Computed values

Calculations on a 2D sheet of LaScTe3 in P3m1 (1 monolayer) with PBE+D3(BJ) (remark: doubtful) yield an ionisation energy of 4.95 eV.
Calculations on the (11-20) surface of GaAl3As4 in P-3m1 (5.6 Å film) with DFT (PBEsol) yield an ionisation energy of 5.12 eV.
Calculations on the (11-20) surface of Cd2SSe in P3m1 (6.4 Å film) with DFT (PBE) yield an ionisation energy of 5.95 eV.
Calculations on a (0001)-oriented surface of ordered Sn0.5Ge0.5 in R-3m (7.1 Å thick hydrogen-passivated film) with DFT (PBEsol) yield an ionisation energy of 4.59 eV.
With DFT (PBEsol), we obtain for a (100)-oriented surface of Mg3SSeTe in Imm2 (4.3 Å thin film) (remark: doubtful: the cells may differ in a second way, such as a distortion that only some of them made, so their differences needn't come from the stated change) an ionisation energy of 5.52 eV.
When SnS2 (P-3m1) is measured, the ionisation energy is 6.54 eV. Calculations on a 2D sheet of 1T-tin disulfide (3-layer-thick film) with PBE+D3 yield an ionisation energy of 6.76 eV.
Experiment gives ZnS (phase not stated) an ionisation energy of 7.5 eV. Calculations on a (10-10)-oriented surface of 6H-zinc sulfide (7.7 Å thin film) with DFT (r2SCAN) yield an ionisation energy of 5.30 eV.
With DFT (PBE), we obtain for a (11-20)-oriented surface of ordered Mg0.5Zn0.5O in P3m1 (6.5 Å thin film) an ionisation energy of 5.60 eV.
Calculations on the (11-20) surface of LiBC in P63/mmc (5.5 Å film) with DFT (PBEsol) yield an ionisation energy of 4.14 eV.
Experimentally, the (10-10) surface of ZnO (P63mc) has an ionisation energy of 7.82 eV ((10-10) face). Calculations on a (10-10)-oriented surface of zincite (zinc oxide) (11.4 Å thin film) with DFT (PBE) yield an ionisation energy of 5.83 eV.
With DFT (PBEsol), we obtain for a (010)-oriented surface of InGaPAs in Cm (8.1 Å thin film) an ionisation energy of 5.13 eV.
With PBE+D3(BJ), we obtain for a 2D sheet of BiSbTe3 in P2/m (1 monolayer) an ionisation energy of 5.08 eV.
Calculations on a (11-20)-oriented surface of scandium aluminate (ScAlO3) in R-3 (10.0 Å thin film) with DFT (r2SCAN) yield an ionisation energy of 6.58 eV.
With AM05, we obtain for a (010)-oriented surface of HfSnS4 in Pc (6.3 Å thin film) an ionisation energy of 6.04 eV.
With DFT-LDA, we obtain for a (100)-oriented surface of ordered Sc0.75Ga0.25N in I4/mmm (4.5 Å thin film) an ionisation energy of 4.20 eV.
With DFT (PBE), we obtain for a (010)-oriented surface of ordered GeS0.2Te0.8 in Cm (4.2 Å thin film) an ionisation energy of 4.74 eV.